Calculated properties

With SevenNet-l3i5 (machine-learned potential), we obtain for Mg4AsBr5 (space group #189) an elastic stiffness constant C44 of 17.16 GPa and a Poisson's ratio ν_H in the Hill approximation of 0.371. With RPBE, we obtain for In3Bi (space group #225) a V/N of 30.5 Å³/atom. With GGA-PBE, we obtain for Pb2LaNbO6 (space group Pmm2) an enthalpy of formation of -2.14 eV atom⁻¹. With rSCAN, we obtain for RuIrSi4 (space group #166) (remark: doubtful: it includes the strain energy of another functional's geometry) an enthalpy of formation of -0.38 eV atom⁻¹. Calculations on a 2D sheet of TiSSe (at the lattice parameters of SnSSe) with GGA-PBE yield an IP of 5.97 eV. With r²SCAN, we obtain for Mn6RuPtN2 (space group #123) (remark: doubtful: it includes the strain energy of another functional's geometry) an enthalpy of formation of -0.26 eV atom⁻¹. With PET-MAD-S 1.6+D3(BJ) (machine-learned potential), we obtain for BiAsN2F2 (space group C2/c) (remark: without LO-TO splitting) a maximum zone-center phonon frequency (no LO-TO splitting) of 906 cm⁻¹. With HSEsol, we obtain for PbTiO2Se (space group #25) a computed smallest direct gap of 1.579 eV. With GW (G0W0@PBE), we obtain for NaCl-type sodium bromide a computed bandgap energy of 6.62 eV. Experimentally, NaBr (Fm-3m) has a band gap of 7.5 eV (NaCl structure). Calculations on a sheet of LuInAsCl with r²SCAN+D4 (remark: doubtful) yield an IP of 5.11 eV. With GGA-PBEsol, we obtain for In3GaP4 (space group #38) a K_0 of 70 GPa. With r²SCAN, we obtain for BaCaF4 (space group #123) a computed smallest direct gap of 7.065 eV. Calculations on Cd5SeTe4 (space group R3m) (-2.4% biaxial strain in the (0001) plane) with GGA-PBEsol (remark: doubtful: the gap is so narrow that the bands may be inverted) yield a hole conductivity effective mass (directional harmonic mean) of 0.112 m₀. With LAK, we obtain for Mo2S3Se (space group #156) (-3% (0001) biaxial strain) a computed bandgap energy of 0.98 eV. Experimentally, Mo2S3Se (alloy, P63/mmc) has an optical gap of 1.79 eV (1 layer, photoluminescence). With GGA-PBEsol, we obtain for TiNbVN3 (space group P-6m2) (P-6m2 order with 0% unlike pairs) (remark: doubtful: it includes the strain energy of another functional's geometry) an enthalpy of formation of -1.37 eV atom⁻¹. Calculations on Ir3Co2Al5 (space group #12) with PET-OMat-S (machine-learned potential) (remark: without LO-TO splitting) yield a maximum zone-center phonon frequency (no LO-TO splitting) of 372 cm⁻¹. Calculations on Ni5S8 (space group #12) (+1% (001) biaxial strain) with MACE-MPA-0 (machine-learned potential) yield a V/N of 16.0 Å³/atom. With GGA-PBEsol, we obtain for HfZrTi2NbN5 (space group #44) (uniaxial [010] strain of +2%) an electronic DOS in a window of about ±0.2 eV centered on the Fermi energy of 0.402 states/eV per atom, a strain energy per atom of 7.163 meV per atom and a σ (uniaxial, tension positive) of 10.95 GPa. With r²SCAN, we obtain for SrMn2SbBi (space group #156) a computed bandgap energy of 0.00 eV. With r²SCAN+D4, we obtain for In2GaAs3 (space group #156) ((0001) biaxial strain, ε_∥ = +4.5%, ε_⊥ = 0) a strain energy per atom of 44.16 meV per atom and a ⟨σ_∥⟩ (tension positive) of 5.418 GPa. With GGA-PBEsol, we obtain for Rh5PtB6 (space group R32) (-1% biaxial strain in the (0001) plane) an out-of-plane strain normal to (0001) of 1.628 %. With HSE06@PBE, we obtain for wurtzite AlP (space group P63mc) a computed bandgap energy of 2.68 eV. Experimentally, AlP (F-43m) has a band gap of 2.45 eV (300 K, indirect). Calculations on AuCu3O2 (space group R-3m) (at 2.5 GPa) with GGA-PBEsol yield a V/N of 13.5 Å³/atom. With revPBE, we obtain for Ba2BiTaO6 (space group #25) (remark: without LO-TO splitting) a maximum zone-center phonon frequency (no LO-TO splitting) of 745 cm⁻¹.